Computed values

Hf3Ti3C4 (P3m1), at 4 GPa | DFT-LDA | DOS near E_F (about ±0.2 eV): 0.412 states/eV per atom
GaAlSb2 (C2/m, #12) | DFT (PBE) | bulk elastic modulus: 54 GPa
YInAlN3 (P-3m1, #164), P-3m1-type order, 33% pairs of dissimilar atoms | PBE+rVV10L (remark: doubtful: it includes the strain energy of another functional's geometry) | ΔE vs. P3m1 order: 2.516 meV atom⁻¹
HgZnS2 (P3m1, #156), (10-10) in-plane biaxial strain of +1% | DFT (PBEsol) | unit-cell parameter c: 6.644 Å | crystallographic density D_x: 6.117 g/cm³ | mean nearest-neighbour (NN) spacing: 2.384 Å | shortest bond length from Hg to its first coordination sphere: 2.517 Å | distance from mercury to the furthest atom in its first coordination sphere: 2.529 Å | ε_⊥ (normal to the (10-10) plane): -1.074 %
MgGeZn2O4 (P3m1) | MACE-MPA-0 (machine-learned potential) | enthalpy of formation: -1.67 eV/atom
CaMgV2P4 (P4/mmm) | WC | DOS near E_F (about ±0.2 eV): 0.779 states/eV per atom | spin polarization near the Fermi level: 68.84 % | largest local spin magnetic moment μ_spin: 1.066 μ_B
SnGeSi4N8 (Pm, #6), (001) in-plane biaxial strain of -2% | GFN1-xTB (tight binding) | strain energy: 8.870 meV atom⁻¹ | average of the two in-plane principal stresses (tension taken as positive): -6.167 GPa
GaAlN2 (P3m1, #156) | GW (G0W0 from PBE) | computed band gap: 4.06 eV
InP (P4/nmm) | vdW-DF-cx | mean Fermi velocity ⟨v_F⟩: 3.866 10⁵ m/s
SrB6 (strontium hexaboride) (Pm-3m, #221) | DFT (r2SCAN) | aggregate compressional wave velocity V_P: 9.533 km s⁻¹ | transverse acoustic velocity v_T in polycrystalline form: 5.896 km s⁻¹ | Θ_D (elastic): 883.9 K; vs experimental value: Debye temperature = 889 K
cubic BaTiO3 (Pm-3m), at 4 GPa, started as Imma | DFT (PBEsol) | crystallographic density D_x: 6.322 g/cm³ | mean nearest-neighbour (NN) spacing: 2.134 Å | min. NN distance for Ti: 1.971 Å; vs experimental value: BaTiO3 (cubic, Pm-3m) at ambient pressure: density = 6.02 g/cm³
MoNbN2 (P-6m2), +0.8% uniaxial strain along [0001] | DFT (PBE) | lattice constant a: 2.951 Å | unit-cell parameter c: 5.546 Å | crystallographic density D_x: 8.611 g/cm³ | mean nearest-neighbour (NN) spacing: 2.188 Å | shortest bond length from Mo to its first coordination sphere: 2.179 Å | distance from molybdenum to the furthest atom in its first coordination sphere: 2.179 Å
B2 NiMn | DFT-LDA | cell volume per atom: 11.3 Å3/atom; vs experimental value: volume = 13.23 Å³/atom (diffraction)
Hf4VC5 (R-3m, #166) | optB88-vdW (remark: doubtful: it includes the strain energy of another functional's geometry) | enthalpy of formation: -0.96 eV/atom
delta-molybdenum mononitride (P6_3mc, #186) | DFT (PBE) | cell volume per atom: 10.1 Å3/atom; vs experimental value: volume = 10.01 Å³/atom (diffraction)
Co4Ge7Si (C2, #5) | DFT (r2SCAN) | DOS near E_F (about ±0.4 eV): 0.381 states/eV per atom
GaSbCl (P-3m1, #164) | PBE+D3(BJ) | DOS near E_F (about ±0.2 eV): 0.333 states/eV per atom
KTiPCl (R3m, #160) | DFT-LDA | computed band gap: 0.00 eV
La3Ti2AlO9 (P4/mmm, #123), (100) in-plane biaxial strain of -1% | DFT-LDA | DOS near E_F (about ±0.4 eV): 0.258 states/eV per atom
CeYNi6B4 (P6/mmm, #191) | MACE-MPA-0 (machine-learned potential) (remark: without LO-TO splitting) | highest optical phonon frequency at Γ: 591 1/cm
CoPt2Ni (Pmmm, #47) | DFT (PBEsol) | net magnetization: 0.80 μB/atom
Ba2BiTaO6 (Pmm2, #25), (100) in-plane biaxial strain of +3% | DFT (PBE) | distance from bismuth to the furthest atom in its first coordination sphere: 2.528 Å | ε_⊥ (normal to the (100) plane): -1.195 %
LuTi5 (P6/mmm, #191) | DFT (PBEsol) | enthalpy of formation: 0.25 eV/atom
BiI (bismuth monoiodide) (Pm-3m, #221) | PBE+D3(BJ) | crystallographic density D_x: 8.859 g/cm³ | mean nearest-neighbour (NN) spacing: 3.445 Å | lattice constant a: 3.978 Å | min. NN distance for Bi: 3.445 Å